DFT results

Crystal; Symmetry; System; Functional; Remark; Result; measured
Mo₂Ir₃Co₃; Pm, no. 6; -; DFT-r2SCAN; -; "average DOS within approximately ±0.4 eV of the Fermi level 0.580 states/eV per atom; spin polarisation of the electronic states near the Fermi level 5.08 %; maximum atom-resolved spin moment 1.437 Bohr magnetons"; -
Ni3AuInBi; P3m1; (11-20) surface, 8.8 Å film; DFT-r2SCAN; -; surface energy γ 0.7 J/m²; -
Y2CrMnO6; P21/c; (010) surface, 8.5 Å film; DFT-HSE06; not the ground state; magnetization M 0.7 Bohr magnetons per atom; -
RhZn₂Ga; P4/mmm, no. 123; neutral zinc-site vacancy, 32-atom cell, from the pure elements; DFT-HSE06; doubtful: it includes the strain energy of another functional's geometry; defect formation enthalpy ΔHf 0.5 eV; -
YSb₇; Pm, no. 6; far pair; DFT-HSE06; -; calculated ε(lowest unoccupied) − ε(highest occupied) 0.000 eV; -
Ti₆CN₂O₃; C2/m, no. 12; (1 0 0) slab, 6.4 Å film; r²SCAN+D3(BJ)-ATM; -; E_vac − EF 2.3 eV; -
Nb₅Si₃; Fmmm, no. 69; palladium on the silicon site (9-fold site), 1 in 12; HSE12s; -; average DOS within approximately ±0.4 eV of the Fermi level 0.292 states/eV per atom; -
Nb₃Si₂; P4/mbm, no. 127; sodium on the silicon site, 1 in 12; DFT-r2SCAN; -; "a-axis lattice constant 6.789 Å; lattice constant c 3.489 Å; avg. dopant–NN distance (9 neighbors) 2.741 Å; change in average atomic volume 1.240 %"; -
Sc2BiO2; I4/mmm; (101) surface, 3.5 Å film; DFT-r2SCAN; -; E_vac − EF 3.8 eV; -
NbAu; Cmme; -; r²SCAN+D3(BJ); -; "average DOS within approximately ±0.2 eV of the Fermi level 0.618 states/eV per atom; mean Fermi velocity ⟨vF⟩ 5.358 10⁵ m/s"; -
Ca₂PdAl₃; R3̄m, no. 166; neutral calcium-site vacancy, 24-atom cell; DFT-HSE06; -; average DOS within approximately ±0.4 eV of the Fermi level 0.387 states/eV per atom; -
Sc₃RuAl₃Sn₂; P6̄2m, no. 189; hafnium on the scandium site, 1 in 9; DFT-r2SCAN; -; ΔE_sub 0.6 eV; -
PdNi₂Ag₃In₉; P3m1, no. 156; -; DFT-r2SCAN; -; average DOS within approximately ±0.4 eV of the Fermi level 0.290 states/eV per atom; -
Sc₂Sb₂Se₃Te₃; Cm, no. 8; -; PET-OMAD-S+D3(BJ) (machine-learned potential); without LO-TO splitting; highest phonon wavenumber at q = 0 (without LO–TO splitting) 269 cm⁻¹; -
FeCo₄Ni₇; P1̄, no. 2; -; BEEF-vdW; doubtful: it includes the strain energy of another functional's geometry; E_form 0.0 eV per atom; -
CaIn₃Bi₂; C2/c, no. 15; -; DFT-r2SCAN; -; "a-axis lattice constant 12.22 Å; cell length b 6.673 Å; lattice constant c 9.385 Å; crystallographic density Dx 7.565 g/cc; ⟨dNN⟩ 3.172 Å; cell angle beta (conventional cell) 113.0 °"; -
HfCo4Zn8; C2/m; neutral Co-on-Zn antisite (12-fold site), 26-atom cell; HSE03; -; "average DOS within approximately ±0.4 eV of the Fermi level 0.325 states/eV per atom; spin polarisation of the electronic states near the Fermi level 1.34 %; total magnetization of the cell 15.44 Bohr magnetons; maximum atom-resolved spin moment 2.053 Bohr magnetons"; -
WMo2Al8; C2/m; (100) surface, 4.5 Å film; PBEsol+DMFT; -; "largest screened d-shell local moment in the paramagnetic phase 0.109 Bohr magnetons; maximum equal-time d-shell moment 1.764 Bohr magnetons; quasiparticle mass enhancement 1.054"; -
tetragonal PtS; -; niobium on the platinum site, 1 in 16; DFT (LDA); doubtful: it includes the strain energy of another functional's geometry; ΔE_sub 1.0 eV; -
α-HGaO2; Pnma; (010) surface, 4.5 Å film; DFT-HSE06; -; calculated band gap 4.6 eV; HGaO2 (Pnma): band gap = 5.27 eV (film)
NiAu₂Sb₆; P3̄1m, no. 162; neutral xenon at an interstitial site, 27-atom cell; MS-B86bl; -; average DOS within approximately ±0.4 eV of the Fermi level 0.434 states/eV per atom; -
Li3MgAl4; P-4m2; neutral Mg-on-Al antisite (next to 4 Al and 8 Li), 32-atom cell; DFT-PBEsol; doubtful: it relaxed to a cell whose proportions differ from the given one's by over 8%; average DOS within approximately ±0.4 eV of the Fermi level 0.353 states/eV per atom; -
Ca₂FeReO₆; P2₁/c, no. 14; (0 1 0) slab, 5.5 Å film; DFT-HSE06; -; EA 3.7 eV; -
AgCu2Al; Pmmn; -; DFT-PBEsol; without LO-TO splitting; highest phonon wavenumber at q = 0 (without LO–TO splitting) 288 cm⁻¹; -
SrAg₂GeS₄; I222, no. 23; (0 0 1) slab, 7.6 Å film; DFT-r2SCAN; -; EA 3.5 eV; -
Na3Ca3AlP4; P63mc; -; RS-DDH; -; "calculated maximum bandgap in the neighbourhood of the Fermi energy 2.091 eV; calculated ε(lowest unoccupied) − ε(highest occupied) 2.091 eV"; -
MgNbCo2; P4/mmm; (110) surface, 8.6 Å film; DFT (LDA); -; magnetization M 0.0 Bohr magnetons per atom; -
TaSn₃S₄Se₄; P2/m, no. 10; -; r²SCAN+D3(BJ); -; average DOS within approximately ±0.4 eV of the Fermi level 0.163 states/eV per atom; -
Ti₂TaCu₆; P6/mmm, no. 191; (112̄0) slab, 10.9 Å film; r²SCAN+SOC; doubtful: it includes the strain energy of another functional's geometry; surface energy γ 2.4 J/m²; -
Bi₂Te₃; -; neutral bismuth-site vacancy (6-fold site) in a sheet, 30-atom cell, Bi-rich; r²SCAN+D3(BJ); doubtful: it includes the strain energy of another functional's geometry; defect formation enthalpy ΔHf 2.4 eV; -
V5Al4; I4/mmm; (110) surface, 18.4 Å film; HISS; doubtful: it includes the strain energy of another functional's geometry; surface energy γ 2.1 J/m²; -
K₃NaAu₂Bi₂; Pm, no. 6; -; DFT-PBEsol; -; "calculated maximum bandgap in the neighbourhood of the Fermi energy 0.611 eV; calculated ε(lowest unoccupied) − ε(highest occupied) 0.611 eV"; -